Task: estimate the r2SCAN+rVV10, averaged at 300 K result for rhombohedral Ge11Si3 (R3).
Answer: direction-averaged hole mass 0.24 m₀

Q: What does r²SCAN give for Ho2CrO6 (C2/c) (remark: 4f moments left out)?
A: The magnetization M is 0.0 μ_B/atom.

Task: estimate the r²SCAN result for tetragonal ScLiRb2F6 (P4/mmm).
Answer: magnetization M 0.0 μ_B/atom

Q: What does r²SCAN give for monoclinic GaCaF5 (C2/c)?
A: The magnetization M is 0.0 μ_B/atom.

Task: estimate the HSE result for orthorhombic ScCuBaTe3 (Cmcm).
Answer: magnetization M 0.0 μ_B/atom

Q: What does GW (G0W0 from r2SCAN) give for monoclinic InLuNa2O4 (C2/m) (start: r²SCAN)?
A: The calculated E_gap is 4.8 eV.

Task: estimate the r2SCAN+rVV10 result for TlF (P42/m).
Answer: V/N 21 Å³/atom
In experiments on TlF (Pma2), the volume is 20.52 Å³/atom (diffraction).

Task: estimate the r²SCAN result for NaCaAu4 (F-43m).
Answer: intrinsic resistivity at 300 K 16 μΩ·cm